Calculated properties

crystal & space group & system & functional & remark & result & measured \\
\hline
zirconium phosphite & #147 & - & r2SCAN+rVV10 & - & net moment 0.00 μB per atom & - \\
antimony(III) oxide & #137 & - & r2SCAN & - & volume 16.7 Å³ per atom & Sb2O3 (Fd-3m): volume 17.34 Å³/atom (diffraction) \\
perovskite strontium hafnium sulfide & - & - & HSE06 & - & theoretical band gap 2.32 eV & - \\
BaBe2Ge2O7 & Pmn21 & - & r2SCAN & - & net moment 0.00 μB per atom & - \\
WON & #11 & - & r2SCAN & - & energy of formation -1.07 eV per atom & - \\
ordered LiCd₀.₅Zn₀.₅P & #160 & - & HSE06 & - & energy of formation -0.58 eV per atom & - \\
rubidium hexachlorotechnetate(IV) & #225 & - & r2SCAN+rVV10 & - & energy of formation -1.75 eV per atom & - \\
Zr₃Np₂Si₄ & #193 & - & r2SCAN & - & energy of formation -0.68 eV per atom & - \\
Mn3Cd3As2Te3 & Imm2 & - & r2SCAN+rVV10 & the magnetic order is undecided & largest atomic moment 4.40 μB; magnetisation 0.19 T; lead of parallel spins over the best other order -254 meV per magnetic atom & - \\
Y2WO6 & P2/c & - & r2SCANh & - & energy of formation -3.32 eV per atom & formation enthalpy -2929 kJ/mol, or -3.373 eV/atom \\
sodium chloride & #139 & - & r2SCAN & - & energy of formation -2.02 eV per atom & NaCl (Fm-3m): formation enthalpy -411 kJ/mol (298 K, thermochemical table) \\
CeSrN₂ & #123 & - & r2SCAN & - & volume 16.9 Å³ per atom & CeSrN2 (R-3m): volume 17.00 Å³/atom (diffraction) \\
monoclinic potassium hexabromorhenate & - & - & r2SCAN+rVV10 & - & largest atomic moment 1.98 μB; magnetisation 0.00 T; lead of parallel spins over the best other order -13 meV per magnetic atom & - \\
NiCSe & #198 & spin polarization neglected & PBE & - & shear modulus 96 GPa; Young's modulus 237 GPa & - \\
antimony oxybromide & #129 & - & r2SCAN+D4 & - & volume 20.1 Å³ per atom & - \\
PdCeP & #194 & - & r2SCAN & - & energy of formation -1.38 eV per atom & - \\